Calculated properties

| formula | symmetry | system | experiment | method | remark | result |
|---|---|---|---|---|---|---|
| CsVCl6 | C2/m | - | - | GW (G0W0@r²SCAN) | - | theoretical minimum direct band gap 3.185 eV |
| MgZnC2N4 | R-3m | - | - | WC | - | theoretical minimum direct band gap 2.865 eV |
| La2Zr2O7 | Fd-3m | +2% biaxial strain in the (001) plane | - | r²SCAN | - | theoretical minimum direct band gap 4.409 eV |
| SrAl2ZrO6 | R32 | on the lattice of BaAl2ZrO6 | - | PBE0@PBE | - | theoretical minimum direct band gap 6.048 eV |
| CsTlCu2Cl4 | I222 | - | - | HSE | doubtful: it relaxed to a cell whose proportions differ from the given one's by over 8% | theoretical minimum direct band gap 4.364 eV |
| C6Al2Cl10N2S4 | P-1 | P = 1 GPa | - | r²SCAN+D3(BJ) | - | theoretical minimum direct band gap 0.926 eV |
| SrCdYTaO6 | F-43m | - | - | r²SCAN | - | theoretical minimum direct band gap 2.872 eV |
| Ba2MgUO6 | Fm-3m | +3% biaxial strain in the (111) plane | - | WC | - | theoretical minimum direct band gap 2.067 eV |
| chalcopyrite CdSnP2 | I-42d | -3% biaxial strain in the (001) plane | unstrained CdSnP2 (chalcopyrite, I-42d): band gap 1.15 eV | r²SCAN | - | theoretical minimum direct band gap 0.856 eV |
| YScTaNbO8 | P2 | uniaxial strain ∥ [100]: +1% | - | GGA-PBEsol | - | theoretical minimum direct band gap 3.881 eV |
| GeBi2Te4 | R-3m | (10-10) biaxial strain, ε = -1% | unstrained GeBi2Te4 (R-3m): band gap 0.18 eV | r²SCAN+rVV10 | - | theoretical minimum direct band gap 0.734 eV |
| BaAl2ZrO6 | R32 | - | - | PBE0@PBE | - | theoretical minimum direct band gap 5.697 eV |
| CH2Br2 | C2/c | - | - | rVV10 | - | theoretical minimum direct band gap 3.814 eV |
| PbCd3S4 | Pm | +2.25% biaxial strain in the (001) plane, other dimensions held | - | r²SCAN | - | theoretical minimum direct band gap 1.947 eV |
| Cs2Sr2PAs | P4mm | (001) biaxial strain, ε = -1.5% | - | r²SCAN | - | theoretical minimum direct band gap 1.718 eV |
| Ga3Al4P6As | R3m | +1.2% biaxial strain in the (0001) plane | - | GW (G0W0@r²SCAN) | - | theoretical minimum direct band gap 2.487 eV |
| Ca2Sn3O8 | C2/m | - | - | HSE | - | theoretical minimum direct band gap 4.553 eV |
| C5FeO5 | C2/c | P = 0.5 GPa | - | mBEEF | - | theoretical minimum direct band gap 3.813 eV |
| W4S3Se5 | Pm | (001) biaxial strain, ε = -1.6% | - | MS2 | - | theoretical minimum direct band gap 1.280 eV |
| BaC2 | C2/c | - | - | HSE12s | - | theoretical minimum direct band gap 3.447 eV |
| In2TaNbO8 | P2 | - | - | mBJ | - | theoretical minimum direct band gap 4.588 eV |
| Sr2TaNbN2O4 | P4cc | P = 2.5 GPa | - | DD-RSH-CAM | - | theoretical minimum direct band gap 3.373 eV |
| NbSe2Cl2 | - | 2D sheet, -2% in-plane uniaxial strain perpendicular to the shortest lattice vector | - | r²SCAN | - | theoretical minimum direct band gap 1.461 eV |
| PCl5 | P21/c | - | - | evGW@r²SCAN | - | theoretical minimum direct band gap 6.268 eV |
| Sc2S2Se | Immm | shear strain of +4.5% between the [001] and [100] directions | - | HSE | - | theoretical minimum direct band gap 2.609 eV; hole eff. mass (directional harmonic avg.) 0.348 m_e; strain energy 6.263 meV per atom; shear stress τ 2.018 GPa |
| WSe2 | P-6m2 | P = 2 GPa | WSe2 (P63/mmc) at ambient pressure: smallest direct gap 1.69 eV (0 K, reflectance of the A exciton) | HSE06+D3 | - | theoretical minimum direct band gap 2.223 eV |
| C3H9Br2IO | C2/c | - | - | HSE | doubtful: the k-points may have missed a band edge, or a crossing of bands | theoretical minimum direct band gap 3.616 eV |
| K2CuAgHf2O6 | Amm2 | - | - | HSE | - | theoretical minimum direct band gap 3.509 eV; median optical excitation energy 9.126 eV |
| Pb2MgSTeSe | Cm | - | - | r²SCANh | - | theoretical minimum direct band gap 1.169 eV |
| SnS2O6 | P-3m1 | - | - | LDA | - | theoretical minimum direct band gap 2.951 eV |
| C10H4N2S2 | P-1 | (010) biaxial strain, ε = -0.5% | - | LDA | - | theoretical minimum direct band gap 2.238 eV |
| C18H12Br4 | P-1 | P = 2 GPa | - | DSH | doubtful: the k-mesh, or the interpolation on it, may be too coarse | theoretical minimum direct band gap 2.229 eV |